{"compound": "ordered W₀.₅Mo₀.₅", "space_group": "Cmme, orthorhombic", "method": "revPBE", "computed band gap [eV]": 0.00}
{"compound": "ZrSi₃C₂Ge₂", "space_group": "P3m1, trigonal", "method": "rev-vdW-DF2", "E_form [eV per atom]": 0.11}
{"compound": "YPtAl", "space_group": "P6̄2m, hexagonal", "method": "r²SCAN", "E_form [eV per atom]": -1.23}
{"compound": "Zr₂CuSe₄", "space_group": "Fd3̄m, cubic", "method": "PET-OMAD-S (machine-learned potential)", "K0 [GPa]": 82}
{"compound": "γ-Ge₃N₄", "space_group": "Fd3̄m, cubic", "system": "at 6 gigapascals", "method": "PBE", "conduction-band effective mass [m0]": 0.38}
{"compound": "ThCoAl₄", "space_group": "Cmcm, orthorhombic", "method": "PET-OMat-S (machine-learned potential)", "V/N [Å³ per atom]": 18.1}
{"compound": "Co5Cu", "space_group": "P-62m", "system": "+2.4% uniaxial strain along [1-100]", "method": "PBEsol", "computed band gap [eV]": 0.00}
{"compound": "WTeSe", "system": "2D form, ε_biax = +1.5% in plane", "method": "GLLB-SC", "computed direct band gap [eV]": 1.734}
{"compound": "InGa2As3", "space_group": "Imm2", "system": "on the lattice of InGa2P3", "method": "PBE", "K0 [GPa]": 97}
{"compound": "LiCrRu₂", "space_group": "Fm3̄m, cubic", "method": "PBEsol", "K0 [GPa]": 232}
{"compound": "YBi₂", "space_group": "Cmce, orthorhombic", "method": "PBE", "mean density of states in a window of roughly ±0.4 eV centred on EF [states/eV per atom]": 0.423}
{"compound": "MgSO₄", "space_group": "Cmcm, orthorhombic", "system": "uniaxially strained by -0.75% along [010]", "method": "r²SCAN", "V/N [Å³ per atom]": 10.9, "observed": "unstrained MgSO4 (Cmcm): volume = 11.03 Å³/atom (300 K, diffraction)"}
{"compound": "ordered CdS₀.₅Se₀.₅", "space_group": "R3m, rhombohedral", "method": "PBEsol", "remark": "without LO-TO splitting", "highest-frequency Γ mode without LO–TO splitting [cm-1]": 264}
{"compound": "delta-NbN", "method": "r²SCAN", "V/N [Å³ per atom]": 10.7, "observed": "volume = 10.50 Å³/atom (diffraction)"}
{"compound": "wurtzite CdSe", "space_group": "P6₃mc, hexagonal", "system": "uniaxially strained by -1% along [0001]", "method": "PBEsol+D3(BJ)", "total energy per atom referenced to zero strain [meV atom⁻¹]": 0.443, "uniaxial stress (+ tensile, − compressive) [GPa]": -0.515}
{"compound": "Al₂InN₃", "space_group": "Cmc2₁, orthorhombic", "system": "(001) plane strained biaxially by +3%", "method": "PBE", "largest N–ligand distance in the first coordination shell [Å]": 1.951, "lattice strain Δd/d0 of the (001) planes [%]": -1.860}
{"compound": "CdI2-type PtSe₂", "method": "optB88-vdW", "V/N [Å³ per atom]": 21.8, "observed": "volume = 20.18 Å³/atom (diffraction)"}
{"compound": "PbSiP₂", "space_group": "P3m1, trigonal", "method": "PBE+D3", "computed direct band gap [eV]": 0.757}
{"compound": "Mg6S4SeTe", "space_group": "P3m1", "method": "SevenNet-0 (machine-learned potential)", "remark": "without LO-TO splitting", "highest-frequency Γ mode without LO–TO splitting [cm-1]": 358}
{"compound": "zinc-blende BP", "space_group": "F4̄3m, cubic", "method": "GW (G₀W₀@PBEsol)", "computed direct band gap [eV]": 4.269, "observed": "BP (F-43m): smallest direct gap = 4.25 eV (film, photo- and electroreflectance)"}
{"compound": "SnS₂", "space_group": "I4̄2d, tetragonal", "system": "(001) plane strained biaxially by +2.4%", "method": "WC", "V/N [Å³ per atom]": 28.1}
{"compound": "AgAu₃S₂", "space_group": "C2/m, monoclinic", "method": "HSE06@PBE", "computed band gap [eV]": 0.96}
{"compound": "ordered Ge₀.₁₂₅Si₀.₈₇₅", "space_group": "R3m, rhombohedral", "system": "(0001) plane strained biaxially by -1.6%", "method": "PET-OMat-S (machine-learned potential)", "V/N [Å³ per atom]": 20.2}
{"compound": "Na2MgHg", "space_group": "P63/mmc", "method": "LDA", "mean density of states in a window of roughly ±0.2 eV centred on EF [states/eV per atom]": 0.483, "Hill-averaged shear modulus GH [GPa]": 7.22, "Hill-averaged Young's modulus [GPa]": 19.83, "elastic tensor component C11 [GPa]": 40.71, "elastic tensor component C12 [GPa]": 30.40, "elastic tensor component C13 [GPa]": 16.24}
{"compound": "BiSbS₃", "space_group": "C2/m, monoclinic", "method": "LDA", "V/N [Å³ per atom]": 23.0}
{"compound": "KYTi₂O₆", "space_group": "I4̄2m, tetragonal", "system": "lattice fixed to that of KYSn₂O₆", "method": "PBEsol", "mean NN distance [Å]": 2.140, "average Ti-site bond length (6 nearest neighbors) [Å]": 2.036}
{"compound": "orthorhombic InS", "space_group": "Pnnm, orthorhombic", "system": "-2.25% equibiaxial strain in (001), other strain components zero", "method": "PBEsol", "mean NN distance [Å]": 2.489, "d_min(In–first shell) [Å]": 2.489, "largest In–ligand distance in the first coordination shell [Å]": 2.729}
{"compound": "2H-Si₀.₅Ge₀.₅", "method": "PBE", "K0 [GPa]": 74}
{"compound": "Li₄Rh₃CoO₈", "space_group": "P1̄, triclinic", "method": "PBE+U", "net spin moment [μ_B/atom]": 0.25}
{"compound": "Hf₂Mo₂CN", "space_group": "Cmmm, orthorhombic", "system": "(010) plane strained biaxially by +1%", "method": "MACE-MPA-0 (machine-learned potential)", "V/N [Å³ per atom]": 14.4}
{"compound": "ZrTiSi4", "space_group": "F222", "system": "+0.8% uniaxial strain along [010]", "method": "PBEsol", "computed band gap [eV]": 0.00}
{"compound": "ordered FeZn₀.₅Hg₀.₅Sb₂", "space_group": "P3̄m1, trigonal", "method": "MACE-MPA-0 (machine-learned potential)", "V/N [Å³ per atom]": 21.3}